First-principles data

We ran DFT (r2SCAN) on Sc substituting for Sr in CsSrF<sub>3</sub> (#221) (substituted fraction x = 1/8) and found that its length of lattice vector a is 4.722 Å, its average distance from the dopant site to its 6 nearest neighbors is 2.179 Å and its volume change per atom is -2.588 %.
We ran DFT-PBEsol on S substituting for P (site 1 of 4) in ordered InP<sub>0.5</sub>As<sub>0.5</sub> (#160) (substituted fraction x = 1/12) (remark: doubtful: it relaxed to a cell whose proportions differ from the given one's by over 8%) and found that its energy of substitution is -0.02 eV.
We ran r2SCAN+rVV10 on Co<sub>2</sub>NiAl<sub>3</sub> (#123) and found that its ΔE<sub>f</sub> is -0.57 eV per atom.
When F substituting for O (next to 1 Mg and 3 Sn) in ordered Mg<sub>1.5</sub>Zn<sub>0.5</sub>SnO<sub>3</sub> (#6) (substituted fraction x = 1/24) is calculated with DFT (LDA), the calculated largest energy gap near the Fermi level is 1.143 eV and the calculated gap between the highest occupied and lowest unoccupied levels is 0.000 eV.
We ran SCAN+rVV10 on Hf5Ga (Cmmm) (remark: doubtful: it includes the strain energy of another functional's geometry) and found that its ΔE<sub>f</sub> is -0.17 eV per atom.
When AgInSn(110) (#216) (7.0 Å thick film) is calculated with WC, the DOS near E<sub>F</sub> (about ±0.2 eV) is 0.650 states/eV per atom.
When Ti substituting for Mo (site 3 of 4) in W<sub>2</sub>Mo<sub>7</sub>Pt<sub>3</sub> (#6) (substituted fraction x = 1/14) is calculated with PET-MAD-S 1.6 (machine-learned potential), the energy of substitution is -1.24 eV.
When a neutral Ca-site vacancy in Ca<sub>2</sub>Rh<sub>3</sub>Zn (#166) (supercell size: 24 atoms) is calculated with DFT (r2SCAN), the mean radial shift ⟨Δr⟩ of the defect's first neighbours (negative if inward) is -0.039 Å and the maximum host-atom displacement is 0.610 Å.
When NbTi2SiC4 (P3m1) is calculated with DFT (r2SCAN), the length of lattice vector a is 3.273 Å and the lattice parameter c is 10.90 Å.
When Bi substituting for Te (site 6 of 7) in Mo<sub>3</sub>VSeTe<sub>7</sub> (#156) (substituted fraction x = 1/21) is calculated with r2SCAN+rVV10, the length of lattice vector a is 3.513 Å, the lattice parameter c is 28.18 Å, the average distance from the dopant site to its 3 nearest neighbors is 2.891 Å and the volume change per atom is 0.124 %.
We ran DFT (r2SCAN) on Lu substituting for Sc in wolframite-type ScTaO<sub>4</sub> (substituted fraction x = 1/4) and found that its length of lattice vector a is 4.853 Å, its b is 5.701 Å, its lattice parameter c is 5.139 Å, its average distance from the dopant site to its 6 nearest neighbors is 2.200 Å and its volume change per atom is 1.716 %.
We ran DFT (r2SCAN) on neutral C at an interstitial site in CaY<sub>3</sub>Ag<sub>4</sub> (#123) (supercell size: 32 atoms) and found that its DOS near E<sub>F</sub> (about ±0.4 eV) is 0.633 states/eV per atom.
When Ga<sub>2</sub>BiSbS<sub>4</sub> (#10) is calculated with DFT-PBEsol, the energy of mixing ΔE<sub>mix</sub> (reference states: GaBiS<sub>2</sub> and GaSbS<sub>2</sub>, both in space group R-3m) is 2.147 meV per atom.
We ran PET-OMat-S (machine-learned potential) on Cs<sub>2</sub>S (#62) and found that its cell volume per atom is 42.4 Å3/atom. When Cs2S (Pnma) is measured, the volume is 39.93 Å³/atom (diffraction).
When the (110) surface of La2AuGe (Fm-3m) (7.9 Å film) is calculated with hybrid DFT (HSE06), the DOS near E<sub>F</sub> (about ±0.2 eV) is 0.662 states/eV per atom.
We ran DFT (r2SCAN) on Cd substituting for Zn in BaZn<sub>3</sub>P<sub>3</sub> (#223) (substituted fraction x = 1/12) and found that its energy of substitution is 0.61 eV.